First-principles data

crystal	symmetry	theory	result	measured
Be₄CaO₅	C2	r²SCANh	calculated direct gap E_g^dir 5.96 eV; mass density 2.84 g/cm3; signed distance to the hull of all other phases (positive above) 79 meV/atom	-
CaAlOsO5	C2/c	DFT (r2SCAN)	calculated direct gap E_g^dir 1.38 eV	-
Bi2FeCrO6	R3	hybrid DFT (HSE06)	calculated direct gap E_g^dir 2.59 eV	Bi2FeCrO6 (alloy, R3c): band gap 2.7 eV (film, optical transmission)
RbInW2O8	P-3m1	hybrid DFT (HSE06)	calculated direct gap E_g^dir 6.43 eV; mass density 4.94 g/cm3; signed distance to the hull of all other phases (positive above) -26 meV/atom	-
Ga₆P₇H₃	R3	hybrid DFT (HSE06)	calculated direct gap E_g^dir 2.78 eV	-
CuGd₂O₄	P2₁/c	DFT (r2SCAN)	calculated direct gap E_g^dir 1.65 eV	-
Au2O3	Fdd2	hybrid DFT (HSE06)	calculated direct gap E_g^dir 2.90 eV; mass density 11.04 g/cm3; signed distance to the hull of all other phases (positive above) 80 meV/atom	density 11.33 g/cm³
HBO₂	Cc	DFT (r2SCAN)	calculated direct gap E_g^dir 8.01 eV	-